DFT results

Calculations on GeBiSbTe4 (P21/m) with HSE06@PBE yield a calculated band gap of 0.7 eV. Measurements on GeBiSbTe4 (trigonal, R-3m) find a band gap of 0.2 eV.

Calculations on the (010) surface of BeCd4Se2Te3 (Cm) (4.3 Å film) with MACE-MPA-0 (machine-learned potential) yield a surface energy of 0.2 J/m2.

Calculations on a neutral vacancy on the S sublattice (VS) (site 2 of 3) in Mo1 S3 Se1 Ta1 (No. 156) (24-atom cell, from the pure elements) with PBE+D3(BJ) yield a formation energy of 3.5 eV.

Calculations on InGa2Al3P6 (Cm) with DFT (PBEsol) (remark: doubtful) yield a mean electron effective mass of 0.34 m_e.

With DFT (PBE), we obtain for CsRbO2 (Imm2) (remark: doubtful: it includes the strain energy of another functional's geometry) a formation energy of -1.0 eV/atom.

Calculations on a neutral La vacancy (site 5 of 5) in La5YO9 (P3m1) (45-atom cell) with DFT (PBE) yield a mean outward shift of the defect site's first shell of neighbours of 0.353 Å and a largest shift of a host atom of 0.699 Å.

With DFT (PBEsol), we obtain for S3 Te2 Zn5(100) surface (No. 5) (17.8 Å film) an ionization energy of 5.5 eV.

Calculations on Ni incorporated on the Si sublattice (NiSi) (site 4 of 4) in Si4 Ti1 Zr1 (No. 38) (1 in 20) with MACE-MPA-0 (machine-learned potential) yield a substitution energy of 0.1 eV.

Calculations on cubic perovskite BaZrO3 with DFT (PBEsol) yield a lattice constant a of 4.191 Å. Measurements on it find a = 4.19 Å.

Calculations on Nb1 Si8 Ti3 (No. 38) with DFT (PBE) yield a density of states within about 0.4 eV of the Fermi level of 0.332 states/eV per atom.

With PET-MAD-S 1.6 (machine-learned potential), we obtain for C5 Ta2 Ti1 W2(110) surface (No. 139) (8.8 Å film) a surface energy of 1.1 J/m2.

Calculations on Zr incorporated on the Nb sublattice (ZrNb) (site 3 of 3) in C1 N1 Nb1 Ta1 (No. 6) (1 in 6) with DFT (PBE) (remark: doubtful: it includes the strain energy of another functional's geometry) yield a substitution energy of -1.3 eV.

Calculations on Al4 Ni3(001) surface (No. 12) (9.1 Å film) with DFT (PBE) yield a surface energy of 1.4 J/m2.

With HSE06@PBE, we obtain for zincblende AlN a calculated band gap of 4.6 eV. Measurements on it find a band gap of 5.34 eV (zinc blende, indirect).

With PBEsol+D3, we obtain for zincblende MgSe(110) surface (No. 216) (6.3 Å film) (remark: doubtful: it includes the strain energy of another functional's geometry) a surface energy of 0.7 J/m2.

Calculations on Mn incorporated on the Li sublattice (MnLi) in Cl3 Cs1 Li2 (No. 63) (1 in 8) with DFT (PBEsol) yield a substitution energy of 4.1 eV.

With MACE-MPA-0 (machine-learned potential), we obtain for O2 Sn1 (No. 154) a volume of 19 Å³/atom. In the lab, O2 Sn1 (P42/mnm) shows a volume of 11.91 Å³/atom (diffraction).

Calculations on Mo1 S1 Se1 (No. 6) with CHGNet 0.3.0+D3(BJ) (machine-learned potential) yield a volume of 18 Å³/atom.

With optB86b-vdW, we obtain for C5 Ta4 (No. 87) a density of states within about 0.2 eV of the Fermi level of 0.379 states/eV per atom.

Calculations on Si incorporated on the Sb sublattice (SiSb) in As1 Sb1 Se3 (No. 62) (1 in 8) with rVV10 yield a substitution energy of 0.8 eV.

Calculations on hexagonal perovskite RbNiCl3 with HSE06 hybrid DFT yield a largest spin moment on one atom of 1.645 μB. As measured, it has an ordered moment of 1.6 μB (for Ni, extrapolated to 0 K).

With PBE0, we obtain for Zn substituting for Ag in beta-AgI (P63mc) (5.56% Zn) a calculated widest gap near the Fermi level of 1.860 eV, a calculated gap between filled and empty levels of 0.556 eV, a net spin moment of the cell of 1 μB and a largest spin moment on one atom of 0.201 μB. Experimentally, undoped AgI (P63mc) has a band gap of 2.8 eV.

Calculations on As2 Ga1 In1(010) surface (No. 8) (4.2 Å film) with DFT-LDA yield an ionization energy of 5.3 eV.

Calculations on CoZn (P63/mmc) with PET-OMat-S (machine-learned potential) yield an elastic constant C44 of 48.89 GPa, a Poisson's ratio (Hill average) of 0.343, a longitudinal speed of sound in a polycrystal of 4.905 km/s, a transverse speed of sound in a polycrystal of 2.397 km/s and an elastic Debye temperature of 347.8 K.